Computed values

* Ni₃Ge₂ (space group Pnma): r2SCAN V/N 12.5 Å³ per atom
* Li₆MgAl₂ (space group Pnnm): r2SCAN V/N 17.2 Å³ per atom
* ZnAs (space group Pbca): r2SCAN V/N 19.4 Å³ per atom; vs experiment: volume = 19.49 Å³/atom (300 K, diffraction)
* AgMg₂AlS₄ (space group I4̄2m): HSE06 V/N 22.1 Å³ per atom